First-principles data

## O6Sc2SrTi (#146)
PBE results
remark: doubtful
me*: 4.72 m_e

## Hf3N4 (#227)
rev-vdW-DF2 results
computed min. direct gap: 1.006 eV
measured: Hf3N4 (cubic (c-Hf3N4), I-43d): band gap = 1.8 eV

## GeO6Si2 (#21), P = 10 GPa
PBE results
atomic volume: 13.7 Å³/atom

## As3B4Sb (#8), (001) biaxial strain, ε = -2%
PBEsol results
min. optical phonon freq. at Γ (imag. as negative): 110.4 cm-1

## ordered Hf0.875Zr0.125C (#12), P = 10 GPa
PBEsol results
electronic DOS in a window of about ±0.4 eV centered on the Fermi energy: 0.144 states/eV per atom

## Co6Ge2MgSi4 (#156), (0001) biaxial strain, ε = -2%
r2SCAN results
atomic volume: 11.6 Å³/atom

## CdHgZnTe3 (P3m1), -3.6% biaxial strain in the (0001) plane
r2SCAN results
remark: without LO-TO splitting
highest phonon wavenumber at q = 0 (without LO–TO splitting): 184 cm-1

## ordered Ge0.25Si0.75O2 (#12), +2% strain applied along the [001] axis
PBE results
me*: 0.42 m_e

## BaCdSe2 (R-3m), at 6 GPa
revTPSS results
computed min. direct gap: 1.555 eV

## GeZrO3 (Pm-3m)
LAK results
K0: 165 GPa

## Au3Cu4InSn4 (#99), +1.6% (001) biaxial strain, out-of-plane dimension fixed
PET-OMAD-S (machine-learned potential) results
strain-induced change in total energy: 5.118 meV atom⁻¹
⟨σ∥⟩ (tension positive): 2.650 GPa

## Ba3Hg6InMn4 (#71)
PBE results
atomic volume: 27.1 Å³/atom

## NbSi4Ti (#51), (001) biaxial strain, ε = -1.5%
LAK results
computed bandgap: 0.00 eV

## CoCu2Ni2 (#160), (0001) biaxial strain, ε = +0.75%
EAM (force field) results
atomic volume: 11.4 Å³/atom

## Sr2PbSnO6 (I4/m)
PBE0 results
computed bandgap: 2.71 eV

## ReS4W, nanosheet
LDA results
lattice parameter a: 3.066 angstrom
b-axis length: 5.414 angstrom
mean nearest-neighbor separation: 2.366 angstrom
thickness t measured between outermost atomic centres: 3.281 angstrom
smallest first-neighbour distance of sulfur: 2.350 angstrom
longest S–neighbour distance in the first coordination sphere: 2.424 angstrom

## tetragonal CaO3Ti perovskite, (001) biaxial strain, ε = -1.2%
r2SCAN results
strain-induced change in total energy: 3.736 meV atom⁻¹
⟨σ∥⟩ (tension positive): -4.157 GPa

## I6TiV (#162)
HSEsol results
maximum site-projected spin moment: 2.436 μB

## MgSc (#221), at the lattice parameters of ScAg
LDA results
computed bandgap: 0.00 eV

## As4Ca4GaLi (#8)
PBE results
formation energy from the elements: -1.00 eV/atom

## α-Sn, -1.6% strain applied along the [001] axis
LDA (VWN)+SOC results
computed bandgap: 0.00 eV
measured: unstrained Sn (Fd-3m): band gap = 0 eV (at an unstated temperature)

## B2 MnRh, (001) biaxial strain, ε = +2%
PBEsol results
magnetization M: 2.03 μB/atom

## AlAs6In5 (#156), (0001) biaxial strain, ε = -1.5%
PET-MAD-S 1.6+D3(BJ) (machine-learned potential) results
strain-induced change in total energy: 4.809 meV atom⁻¹
⟨σ∥⟩ (tension positive): -1.919 GPa

## IIn2Sb (#186), (0001) biaxial strain, ε = +2%
PBE+D3(BJ) results
lattice parameter a: 4.685 angstrom
c-axis length: 17.31 angstrom
density: 4.829 g/cm3
mean nearest-neighbor separation: 2.952 angstrom
smallest first-neighbour distance of iodine: 3.159 angstrom
longest I–neighbour distance in the first coordination sphere: 3.159 angstrom